Simulation summary

CdZn6O7 in R3m by MACE-MPA-0 (machine-learned potential) => lowest ω_opt(Γ) (< 0 if imaginary) 33.92 cm-1
MoSTe in R3m, at 4 GPa by PBE+D2 (remark: doubtful: the gap is so narrow that the bands may be inverted) => hole effective mass mh* harmonically averaged over directions 0.726 m_e
tetragonal perovskite BTO by DFT-PBE (remark: doubtful) => me* 0.66 m_e; vs lab value: electron mass = 6.5 m_e
cesium lithium chromate (CsLiCrO4) in F-43m, (111) in-plane biaxial strain of +3%, no out-of-plane cell relaxation by DFT-PBE (remark: doubtful) => hole effective mass mh* harmonically averaged over directions 2.962 m_e
hafnium tetrachloride (HfCl4) in P2/c, uniaxial strain ε = -0.5% along [001] by PBE+D3(BJ) => average volume per atom 26.9 Å^3/atom; vs lab value: unstrained HfCl4 (P2/c): volume = 27.35 Å³/atom (diffraction)
Mg2CeLa in Fm-3m, (001) in-plane biaxial strain of +1%, no out-of-plane cell relaxation by DFT-PBEsol => mean nearest-neighbour (NN) spacing 3.355 angstrom, smallest first-neighbour distance of magnesium 3.355 angstrom, largest Mg–ligand distance in the first coordination shell 3.355 angstrom
ordered PbGe0.5Si2.5 in Cmm2, uniaxial strain ε = +0.8% along [001] by DFT-PBE => unit cell dimension a 8.206 angstrom, b lattice parameter 8.249 angstrom, cell length c 6.025 angstrom, volumetric mass density 5.109 g/cm^3, mean nearest-neighbour (NN) spacing 2.490 angstrom, smallest first-neighbour distance of germanium 2.471 angstrom
VTaO4 in Cmmm, ε_biax = +1% in the (100) plane by PW91 => density of states within about 0.2 eV of the Fermi energy 0.557 states/eV per atom, degree of spin polarisation around EF 97.22 %, maximum spin magnetic moment on a single atom 1.723 μ_B
LiBiSe2 in P4mm by DFT (LDA) => volumetric mass density 6.595 g/cm^3, mean nearest-neighbour (NN) spacing 2.666 angstrom, unit cell dimension a 4.059 angstrom, cell length c 5.714 angstrom, ⟨dNN⟩ (Bi site, 4-fold coordination) 2.830 angstrom
MnZnS2 in P-3m1 by DFT-PBEsol (remark: not the ground state) => average volume per atom 16.2 Å^3/atom
ordered SnS1.5Se0.5 in P21/m by PET-OMAD-S+D3(BJ) (machine-learned potential) => formation energy from the elements -0.53 eV atom⁻¹
PdCd3 in Pm-3m by DFT-r2SCAN => average volume per atom 18.5 Å^3/atom